Simulation summary

TaNb<sub>2</sub>Co<sub>8</sub>Al (R3m, rhombohedral), no spin
functional: PBEsol
cell length a: 4.665 Å
lattice parameter c: 22.87 Å
density: 10.00 g cm⁻³
nearest-neighbor distance averaged over all atoms: 2.441 Å

Hf<sub>5</sub>MoCo<sub>4</sub> (P4/mmm, tetragonal)
functional: r2SCAN
cell length a: 3.196 Å
lattice parameter c: 16.03 Å
density: 12.41 g cm⁻³
nearest-neighbor distance averaged over all atoms: 2.757 Å

LaYAl<sub>2</sub> (P4/mmm, tetragonal)
functional: PBEsol
cell length a: 3.653 Å
lattice parameter c: 7.349 Å
density: 4.770 g cm⁻³
nearest-neighbor distance averaged over all atoms: 3.125 Å
minimum Al–neighbor distance d<sub>min</sub>: 3.077 Å

antiferrodistortive strontium titanate, +0.75% biaxial strain in the (110) plane
functional: HSE06
cell length a: 5.518 Å
lattice parameter c: 7.858 Å
density: 5.095 g cm⁻³
nearest-neighbor distance averaged over all atoms: 2.102 Å
minimum first-shell coordination distance d<sub>min</sub> of O: 1.941 Å
d<sub>max</sub> from O to its first coordination shell: 1.965 Å
experiment: unstrained SrTiO3 (Pm-3m): density = 5.13 g/cm³ (specific gravity); unstrained SrTiO3 (tetragonal, I4/mcm): a = 5.51, c = 7.798 Å (below 105 K)

BaSc<sub>2</sub>Te<sub>4</sub>O<sub>12</sub> (P-1, triclinic), -3.6% uniaxial strain along [100]
functional: r2SCAN
cell length a: 5.439 Å
cell length b: 7.317 Å
lattice parameter c: 8.117 Å
density: 4.795 g cm⁻³
nearest-neighbor distance averaged over all atoms: 1.928 Å
minimum first-shell coordination distance d<sub>min</sub> of Sc: 2.060 Å

ditantalum silicide (Ta<sub>2</sub>Si) (I4/mcm, tetragonal)
functional: r2SCAN
cell length a: 6.173 Å
lattice parameter c: 5.051 Å
density: 13.46 g cm⁻³
nearest-neighbor distance averaged over all atoms: 2.597 Å
experiment: a = 6.157, c = 5.039 Å (Al2Cu type, tetragonal), density = 13.54 g/cm³ (X-ray)

Fe3Pd2Ni (Imma)
functional: r2SCAN
cell length a: 3.709 Å
cell length b: 7.401 Å
lattice parameter c: 11.27 Å
density: 9.427 g cm⁻³
nearest-neighbor distance averaged over all atoms: 2.561 Å

AgPS (Pnma, orthorhombic)
functional: HSE06
cell length a: 12.01 Å
cell length b: 3.538 Å
lattice parameter c: 5.912 Å
density: 4.521 g cm⁻³
nearest-neighbor distance averaged over all atoms: 2.186 Å
minimum first-shell coordination distance d<sub>min</sub> of P: 2.057 Å

CaYSe<sub>2</sub> (R-3m, rhombohedral), +1.5% biaxial strain in the (0001) plane
functional: r2SCAN
cell length a: 4.163 Å
lattice parameter c: 20.16 Å
density: 4.726 g cm⁻³
nearest-neighbor distance averaged over all atoms: 2.923 Å
minimum first-shell coordination distance d<sub>min</sub> of Se: 2.914 Å
d<sub>max</sub> from Se to its first coordination shell: 2.950 Å

stannite CuMn<sub>2</sub>InSe<sub>4</sub>, +1% uniaxial strain along [110]
functional: HSE06
cell length a: 5.896 Å
lattice parameter c: 11.70 Å
density: 4.934 g cm⁻³
nearest-neighbor distance averaged over all atoms: 2.507 Å
minimum first-shell coordination distance d<sub>min</sub> of In: 2.603 Å
d<sub>max</sub> from In to its first coordination shell: 2.606 Å
experiment: unstrained CuMn2InSe4 (I-42m): a = 5.811, c = 11.574 Å (powder X-ray diffraction)

double perovskite NaLa<sub>2</sub>TaO<sub>6</sub>, +0.8% biaxial strain in the (100) plane
functional: r2SCAN
cell length a: 5.676 Å
cell length b: 6.019 Å
lattice parameter c: 9.958 Å
density: 6.849 g cm⁻³
nearest-neighbor distance averaged over all atoms: 2.106 Å
minimum first-shell coordination distance d<sub>min</sub> of La: 2.372 Å

Ag<sub>2</sub>ZrCl<sub>6</sub> (R-3, rhombohedral)
functional: r²SCAN+D3(BJ)
cell length a: 6.575 Å
lattice parameter c: 17.43 Å
density: 3.966 g cm⁻³
nearest-neighbor distance averaged over all atoms: 2.499 Å

ordered ZnS<sub>0.25</sub>Se<sub>0.75</sub> (Amm2, orthorhombic), -0.5% uniaxial strain along [010]
functional: r2SCAN
cell length a: 3.958 Å
cell length b: 7.874 Å
lattice parameter c: 11.22 Å
density: 5.038 g cm⁻³
nearest-neighbor distance averaged over all atoms: 2.392 Å
minimum first-shell coordination distance d<sub>min</sub> of S: 2.350 Å

Sc<sub>6</sub>CuTeSe (P-62m, hexagonal)
functional: r2SCAN
cell length a: 7.637 Å
lattice parameter c: 7.452 Å
density: 4.763 g cm⁻³
nearest-neighbor distance averaged over all atoms: 2.808 Å

Ta<sub>12</sub>Os<sub>3</sub>Ru (I4/mmm, tetragonal)
functional: r2SCAN
cell length a: 6.415 Å
lattice parameter c: 13.16 Å
density: 17.43 g cm⁻³
nearest-neighbor distance averaged over all atoms: 2.788 Å

EuPd3In3 (Pmmn)
functional: PBE+U
cell length a: 4.562 Å
cell length b: 7.639 Å
lattice parameter c: 8.929 Å

W<sub>2</sub>S<sub>2</sub>SeTe (P3m1, trigonal), -3% biaxial strain in the (0001) plane
functional: r²SCAN+D3(BJ)
cell length a: 3.188 Å
lattice parameter c: 13.11 Å
density: 9.189 g cm⁻³
nearest-neighbor distance averaged over all atoms: 2.467 Å
minimum first-shell coordination distance d<sub>min</sub> of Te: 2.695 Å
d<sub>max</sub> from Te to its first coordination shell: 2.695 Å

BaBF<sub>5</sub> (Pmn2<sub>1</sub>, orthorhombic)
functional: r2SCAN
cell length a: 4.985 Å
cell length b: 8.471 Å
lattice parameter c: 4.467 Å
density: 4.281 g cm⁻³
nearest-neighbor distance averaged over all atoms: 1.768 Å

selenium dioxide (SeO<sub>2</sub>) (Pmc2<sub>1</sub>, orthorhombic)
functional: HSE06+D3
cell length a: 5.071 Å
cell length b: 4.502 Å
lattice parameter c: 7.803 Å
density: 4.138 g cm⁻³
nearest-neighbor distance averaged over all atoms: 1.676 Å
d<sub>max</sub> from O to its first coordination shell: 1.791 Å
experiment: SeO2 (selenolite, P42/mbc): density = 4.16 g/cm³ (calculated from X-ray cell)

MnGe (P6/mmm), spins ferromagnetic
functional: r2SCAN
cell length a: 5.074 Å
lattice parameter c: 4.089 Å
density: 6.970 g cm⁻³
nearest-neighbor distance averaged over all atoms: 2.519 Å

WPO4 (Cmcm), at 15 GPa
functional: r2SCAN
remark: doubtful: the cells may be in different spin or electronic states, so their differences needn't come from the stated change
cell length a: 5.678 Å
cell length b: 7.920 Å
lattice parameter c: 5.281 Å
density: 7.798 g cm⁻³
avg. NN distance at the W site (6 neighbors): 2.071 Å

CaMgTi4O10 (Amm2)
functional: HSE06
cell length a: 11.42 Å
cell length b: 3.722 Å
lattice parameter c: 10.47 Å
density: 3.103 g cm⁻³
nearest-neighbor distance averaged over all atoms: 1.832 Å
minimum first-shell coordination distance d<sub>min</sub> of O: 1.651 Å

aluminum vanadate (AlVO<sub>4</sub>) (Cmcm, orthorhombic)
functional: HSE06
cell length a: 5.487 Å
cell length b: 8.090 Å
lattice parameter c: 5.838 Å
density: 3.638 g cm⁻³
nearest-neighbor distance averaged over all atoms: 1.728 Å

C<sub>23</sub>H<sub>11</sub>F<sub>5</sub>Se<sub>2</sub>S<sub>2</sub> (P-1, triclinic)
functional: rVV10
remark: doubtful
cell length a: 8.508 Å
lattice parameter c: 12.38 Å

Ca<sub>2</sub>LiGa<sub>3</sub>Al<sub>4</sub> (P-4m2, tetragonal)
functional: r2SCAN
cell length a: 4.217 Å
lattice parameter c: 11.20 Å
density: 3.372 g cm⁻³
nearest-neighbor distance averaged over all atoms: 2.695 Å

GeSi<sub>8</sub>C (Cm, monoclinic)
functional: PBEsol
cell length a: 19.34 Å
cell length b: 3.685 Å
lattice parameter c: 5.218 Å
density: 2.869 g cm⁻³
nearest-neighbor distance averaged over all atoms: 2.179 Å
cell angle beta (conventional cell): 105.6 deg

LiAgCu<sub>4</sub>Ga<sub>2</sub>S<sub>8</sub> (Amm2, orthorhombic), +2% biaxial strain in the (010) plane
functional: r2SCAN
cell length a: 7.788 Å
cell length b: 7.480 Å
lattice parameter c: 10.54 Å
density: 4.136 g cm⁻³
nearest-neighbor distance averaged over all atoms: 2.291 Å
minimum first-shell coordination distance d<sub>min</sub> of Ga: 2.268 Å

UPdAs<sub>2</sub> (P4/nmm, tetragonal)
functional: PBEsol
cell length a: 3.941 Å
lattice parameter c: 9.336 Å
density: 11.32 g cm⁻³
nearest-neighbor distance averaged over all atoms: 2.742 Å

carbon tetraiodide (CI<sub>4</sub>) (I-42m, tetragonal)
functional: r²SCAN+D3(BJ)
cell length a: 6.222 Å
lattice parameter c: 9.645 Å
density: 4.621 g cm⁻³
nearest-neighbor distance averaged over all atoms: 2.171 Å
experiment: a = 6.42, c = 9.576 Å (298 K, neutron powder diffraction); CI4 (phase not stated): density = 4.34 g/cm³

HfCoGa<sub>2</sub> (Cmcm, orthorhombic), +1% biaxial strain in the (100) plane
functional: r2SCAN
cell length a: 3.953 Å
cell length b: 9.495 Å
lattice parameter c: 6.415 Å
density: 10.40 g cm⁻³
nearest-neighbor distance averaged over all atoms: 2.485 Å
minimum first-shell coordination distance d<sub>min</sub> of Co: 2.419 Å

ordered Hf<sub>0.5</sub>Zr<sub>0.5</sub>N (C2/m, monoclinic), +1% biaxial strain in the (001) plane
functional: r2SCAN
cell length a: 14.16 Å
cell length b: 3.245 Å
lattice parameter c: 6.412 Å
density: 10.36 g cm⁻³
nearest-neighbor distance averaged over all atoms: 2.253 Å
minimum first-shell coordination distance d<sub>min</sub> of N: 2.225 Å

Na2O (Fd-3m), -2% biaxial strain in the (111) plane
functional: HSE06
cell length a: 9.873 Å
density: 0.857 g cm⁻³
nearest-neighbor distance averaged over all atoms: 2.137 Å
minimum first-shell coordination distance d<sub>min</sub> of O: 2.136 Å
d<sub>max</sub> from O to its first coordination shell: 2.145 Å
ε<sub>⊥</sub> (normal to the (111) plane): 2.345 %
experiment: unstrained Na2O (Fm-3m): density = 2.36 g/cm³